First-principles data

| Crystal | Space group | Case | Theory | Remark | Result | lab value |
|---|---|---|---|---|---|---|
| Au3Sn2 | #43 | (010) slab, film thickness 7.0 Å | r²SCAN | - | calculated VBM–CBM gap 0.0 eV | - |
| Zr2C | R-3m | (11-20) surface, 5.0 Å film | LDA | doubtful: it includes the strain energy of another functional's geometry | surface energy γ 2.7 J m⁻² | - |
| CrF5K2O | #15 | V_O^{0} defect, 36-atom host supercell | HSE | - | calculated energy of the lowest unoccupied state relative to the highest occupied state 2.391 eV; net μ_spin per cell 6 μB; maximum atom-resolved spin moment 2.492 μB | - |
| Mo4Nb4W3 | #12 | (110) slab, film thickness 13.3 Å | SOGGA | - | calculated VBM–CBM gap 0.0 eV | - |
| TaMo2CrN2 | P4mm | O substituting for N (next to 4 Cr, 1 Mo and 1 Ta), 1 in 8 | GGA-PBEsol | - | density of states within about 0.4 eV of the Fermi energy 0.486 states/eV per atom; spin polarization P close to the Fermi level 26.53 %; net μ_spin per cell 7.214 μB; maximum atom-resolved spin moment 1.911 μB | - |
| AlNiTh | #157 | - | r2SCAN-L | - | density of states within about 0.4 eV of the Fermi energy 0.590 states/eV per atom | - |
| N3Sc2Zr | #164 | (11-20) slab, film thickness 9.5 Å | HSE | - | density of states within about 0.2 eV of the Fermi energy 0.202 states/eV per atom | - |
| Nb2Rh3Zn | #123 | (110) slab, film thickness 8.1 Å | r²SCAN | - | surface energy γ 2.3 J m⁻² | - |
| AlSbTe3 | #11 | (010) slab, film thickness 8.1 Å | LDA | - | ionisation energy 5.5 eV | - |
| N2OTaY | #62 | (100) slab, film thickness 5.7 Å | HSE | - | calculated minimum direct energy gap 3.180 eV | bulk N2OTaY (alloy, Pnma): band gap 2.1 eV (diffuse reflectance) |
| BaO6PtTe | #149 | (11-20) slab, film thickness 10.5 Å | r2SCAN+rVV10 | doubtful: the cells may differ in a second way, such as a distortion that only some of them made, so their differences needn't come from the stated change | surface energy γ 1.6 J m⁻² | - |
| TiWN2 | P3m1 | (11-20) surface, 4.6 Å film | optB88-vdW | - | WF 3.9 eV | - |
| MoTa2Ti6 | #147 | (0001) slab, film thickness 5.6 Å | EAM (force field) | doubtful | surface energy γ 1.9 J m⁻² | - |
| Au6Ag5Sn | C2/m | - | GGA-PBEsol | without LO-TO splitting | highest phonon wavenumber at q = 0 (without LO–TO splitting) 164 cm⁻¹ | - |
| MgTa2O6 | P42/mnm | Re substituting for Ta, 1 in 8 | PBEsol0 | - | calculated energy of the lowest unoccupied state relative to the highest occupied state 2.072 eV; net μ_spin per cell 2 μB; maximum atom-resolved spin moment 1.131 μB | - |
| AlW3 | #223 | Zn_Al defect, substitution level 1/8 | GGA-PBEsol | - | energy of substitution 0.9 eV | - |
| Nb2TaW8 | #12 | - | GGA-PBEsol | - | bulk elastic modulus 285 GPa | - |
| Cu2La2O5 | #55 | Ge_Cu defect, substitution level 1/8 | HSE | doubtful: the cell isn't fully relaxed | density of states within about 0.4 eV of the Fermi energy 0.132 states/eV per atom | - |
| AgBa2Cu | #160 | - | HSE | - | density of states within about 0.2 eV of the Fermi energy 0.550 states/eV per atom; avg. Fermi velocity vF 4.333 10⁵ m/s | - |
| At3Sb | #148 | two-dimensional structure, layer count 2 | HSE06+D3(BJ) | - | electron effective mass 0.23 m0 | - |
| Ge7Se3SnTe5 | #6 | V_Ge^{0} defect (site 4 of 7), vs. pure elements, 32 atoms/cell | SevenNet-l3i5 (machine-learned potential) | - | formation enthalpy 0.2 eV | - |
| Al3Ga4Sb7 | #1 | Al_Ga^{0} defect (site 2 of 2), vs. pure elements, 28 atoms/cell | r²SCAN | - | formation enthalpy -0.1 eV | - |
| AlLaNbO8Ta | #3 | - | HSE | - | density 6.513 g/cm³; average nearest-neighbour interatomic distance 1.930 Å; a-axis lattice constant 4.936 Å; unit-cell edge length b 5.714 Å; unit-cell edge length c 5.136 Å; β (conventional cell) 92.24 degrees | - |
| BiKO5Sr2 | #71 | - | MACE-MPA-0 (machine-learned potential) | - | V/N 18 Å³/atom | - |
| BaCrF8Sr2 | #2 | (110) slab, film thickness 10.6 Å | HSE | - | average nearest-neighbour interatomic distance 2.236 Å; geometric slab thickness excluding atomic radii 9.662 Å; minimum interatomic distance 1.968 Å | - |
| Ba2CaWO6 (barium calcium tungstate) | #12 | (010) slab, film thickness 8.8 Å | r²SCAN | - | calculated VBM–CBM gap 2.8 eV | bulk Ba2CaWO6 (I4/m): band gap 3.6 eV (powder, diffuse reflectance) |
| AlCr | #74 | (110) slab, film thickness 8.6 Å | GGA-PBEsol | doubtful | average nearest-neighbour interatomic distance 2.398 Å; geometric slab thickness excluding atomic radii 7.427 Å; minimum interatomic distance 2.184 Å | - |
| HfMoN3Zr | #186 | Sn_Mo defect, substitution level 1/8 | PET-OMat-S (machine-learned potential) | - | energy of substitution 2.4 eV | - |
| LuGaB2O6 | R-3 | N substituting for O, 8.33% N | HSE | - | a-axis lattice constant 4.755 Å; unit-cell edge length c 15.44 Å; average distance from the dopant site to its nearest neighbor 1.447 Å; relative variation of the volume per atom 1.279 % | - |
| CrMoV2 | #225 | (110) slab, film thickness 6.3 Å | r2SCAN+rVV10 | - | density of states within about 0.2 eV of the Fermi energy 1.201 states/eV per atom | - |
| Co2NiPd3Ti6 | #65 | - | GGA-PBEsol | - | density of states within about 0.4 eV of the Fermi energy 1.186 states/eV per atom; Hill shear modulus 48.91 GPa; VRH Young's modulus 134.5 GPa; Poisson's ratio (Hill) 0.375; polycrystalline longitudinal sound velocity 5.585 km/s; isotropic aggregate VS 2.500 km/s | - |
| N5Nb4 | #87 | Hf_Nb defect, doped with 6.25% hafnium | optB86b-vdW | - | density of states within about 0.4 eV of the Fermi energy 0.229 states/eV per atom | - |